Computed values

In experiments on unstrained Sc2O3 (Ia-3), the volume is 11.92 Å³/atom (diffraction).
Q: What does PET-OMat-S (machine-learned potential) give for Sc2O3 (space group C2/m) (-3.6% uniaxial strain along [001])?
A: The volume per atom is 12 Å³/atom.

Task: estimate the PET-OMat-S (machine-learned potential) result for Ti3Mn3InAs (space group Amm2).
Answer: volume per atom 15 Å³/atom

Task: estimate the r2SCAN+D4 result for In2GaAsSb2 (space group P3m1).
Answer: bulk modulus K 52 GPa

In experiments on unstrained Ni3Fe (Pm-3m), the volume is 11.14 Å³/atom (diffraction).
Q: What does DFT-PBEsol give for Ni3Fe (space group R-3m) (-3.6% strain applied along the [0001] axis)?
A: The volume per atom is 10 Å³/atom.

Q: What does DFT-PBEsol give for BaRu2P2 (space group I4/mmm)?
A: The near-Fermi-level density of states (DOS, window half-width ≈ 0.2 eV) is 0.320 states/eV per atom, the orientationally averaged unscreened plasma frequency is 3.373 eV, the unscreened plasma energy in the basal plane is 3.591 eV, the unscreened plasma frequency along c is 2.890 eV, the direction-averaged ρλ is 22.97 10⁻¹⁶ Ω m² and the ρλ perpendicular to the c-axis is 20.99 10⁻¹⁶ Ω m².

Q: What does DFT-PBE give for ordered Zr0.25Ti0.75O2 (space group C222) (+0.5% strain applied along the [010] axis)?
A: The lattice parameter along the a axis is 5.440 angstrom, the lattice constant b is 10.08 angstrom, the c-axis length is 5.448 angstrom, the ρ is 4.034 g/cc, the average distance from each atom to its closest neighbor is 1.955 angstrom and the d_min(Ti–first shell) is 1.925 angstrom.

Task: estimate the DFT (LDA) result for Li2BiH5 (space group I4/m) (remark: doubtful: the cell's symmetry or starting geometry may have kept it from a lower structure).
Answer: volume per atom 13 Å³/atom

Q: What does r2SCAN+D3(BJ)-ATM give for B6N5P (space group Cm) (ε_biax = +2% in the (010) plane)?
A: The direction-averaged hole mass mh (harmonic mean) is 0.306 m_e, the total energy per atom referenced to zero strain is 13.78 meV atom⁻¹ and the average of the two in-plane principal stresses (tension taken as positive) is 15.61 GPa.

Measurements on unstrained ZnF2 (P42/mnm) find a band gap of 7.0 eV.
Q: What does GW (G0W0@PBE) give for rutile zinc(II) fluoride (+1.5% strain applied along the [001] axis)?
A: The calculated minimum direct band gap is 6.923 eV.

Q: What does DFT-PBEsol give for a two-dimensional crystal of TiSnF8 (under an in-plane biaxial strain of +2%)?
A: The calculated E_gap is 3.8 eV.

Experiment gives unstrained BaZrO3 (cubic perovskite, Pm-3m) a band gap of 4.74 eV (UV-visible transmittance).
Q: What does DFT-PBEsol give for BaZrO3 (barium zirconium oxide) (space group I4/mcm) (-1% strain applied along the [001] axis)?
A: The calculated E_gap is 3.2 eV.

Task: estimate the DFT-PBE result for TbV6Ge6 (space group P6/mmm).
Answer: lattice parameter along the a axis 5.259 angstrom and c-axis length 8.478 angstrom